| Crystal | Space group | Theory | Result | experiment |
|---|---|---|---|---|
| BaVSi2O7 | I4/m | r²SCAN+U | maximum local spin magnetic moment μ_spin within a sphere 0.70 Bohr magnetons | - |
| FrNp3O9 | P-1, No. 2 | r²SCAN+U | maximum local spin magnetic moment μ_spin within a sphere 1.80 Bohr magnetons | - |
| YMn5Ge3 | Cmcm, No. 63 | DFT-r2SCAN | maximum local spin magnetic moment μ_spin within a sphere 3.74 Bohr magnetons; mean spin-splitting energy over the uppermost 1 eV of the occupied bands 0.029 eV; splitting between spin-up and spin-down bands averaged over the bottom 1 eV of empty states 0.021 eV; largest transport spin polarization 23 %; relative energy of the lowest-lying non-altermagnetic spin structure (lowest altermagnet taken as zero) 1.0 meV per magnetic atom | - |
| Cr2MnC | Cmcm | DFT-r2SCAN | maximum local spin magnetic moment μ_spin within a sphere 2.95 Bohr magnetons | - |
| Ca2Y | Cmcm | DFT-r2SCAN | maximum local spin magnetic moment μ_spin within a sphere 0.39 Bohr magnetons | - |
| K3La3USe8 | R-3m, No. 166 | r²SCAN+rVV10 | maximum local spin magnetic moment μ_spin within a sphere 2.00 Bohr magnetons | - |
| V5Mo4Cr2 | P-1, No. 2 | DFT-r2SCAN | maximum local spin magnetic moment μ_spin within a sphere 1.90 Bohr magnetons | - |
| Ti4Cu3Ga2 | C2/m, No. 12 | DFT-r2SCAN | maximum local spin magnetic moment μ_spin within a sphere 0.74 Bohr magnetons | - |
| Ti2NbIn2 | C2/m | DFT-r2SCAN | maximum local spin magnetic moment μ_spin within a sphere 0.56 Bohr magnetons | - |
| Ti5NbAl2 | I4/mmm, No. 139 | DFT-r2SCAN | maximum local spin magnetic moment μ_spin within a sphere 1.02 Bohr magnetons | - |
| Tl5CeSe4 | C2/m, No. 12 | r²SCAN+rVV10 | maximum local spin magnetic moment μ_spin within a sphere 0.97 Bohr magnetons | - |
| LaY4 | I4/m | DFT-r2SCAN | maximum local spin magnetic moment μ_spin within a sphere 0.19 Bohr magnetons | - |
| AgMgCo2F8 | Amm2, No. 38 | r²SCAN+U | maximum local spin magnetic moment μ_spin within a sphere 2.69 Bohr magnetons | - |
| Ti2Cr4Ga3C3 | C2/c, No. 15 | DFT-r2SCAN | maximum local spin magnetic moment μ_spin within a sphere 1.50 Bohr magnetons; relative energy of the lowest-lying non-altermagnetic spin structure (lowest altermagnet taken as zero) -125 meV per magnetic atom | - |
| La2CoPN | P21/m, No. 11 | DFT-r2SCAN | maximum local spin magnetic moment μ_spin within a sphere 1.13 Bohr magnetons | - |
| CrZr2Se4 | C2/m | DFT-r2SCAN | maximum local spin magnetic moment μ_spin within a sphere 3.57 Bohr magnetons | - |
| HfTiSb | Pnma, No. 62 | DFT-r2SCAN | maximum local spin magnetic moment μ_spin within a sphere 0.56 Bohr magnetons | - |
| Ba2ScRuO6 | Fm-3m, No. 225 | DFT-r2SCAN | maximum local spin magnetic moment μ_spin within a sphere 1.53 Bohr magnetons | ordered moment 2.04 μB (for Ru, 3 K, neutron powder diffraction) |
| TiNb6Mn2 | C2/m, No. 12 | DFT-r2SCAN | maximum local spin magnetic moment μ_spin within a sphere 3.10 Bohr magnetons | - |
| Li2TiVO4 | P2/m, No. 10 | r²SCAN+U | maximum local spin magnetic moment μ_spin within a sphere 1.93 Bohr magnetons | - |
| CuZrTiO5 | P212121 | r²SCAN+U | maximum local spin magnetic moment μ_spin within a sphere 0.68 Bohr magnetons; mean spin-splitting energy over the uppermost 1 eV of the occupied bands 0.013 eV; splitting between spin-up and spin-down bands averaged over the bottom 1 eV of empty states 0.006 eV; relative energy of the lowest-lying non-altermagnetic spin structure (lowest altermagnet taken as zero) 0.0 meV per magnetic atom | - |
| Ca2MnRh4Sb3 | P-4m2 | DFT-r2SCAN | maximum local spin magnetic moment μ_spin within a sphere 3.91 Bohr magnetons | - |
| Sc5Cu3 | P4/mmm, No. 123 | DFT-r2SCAN | maximum local spin magnetic moment μ_spin within a sphere 0.16 Bohr magnetons | - |
| Y2Cu(SO4)2(TeO3)2 | P-1, No. 2 | DFT-r2SCAN | maximum local spin magnetic moment μ_spin within a sphere 0.69 Bohr magnetons | - |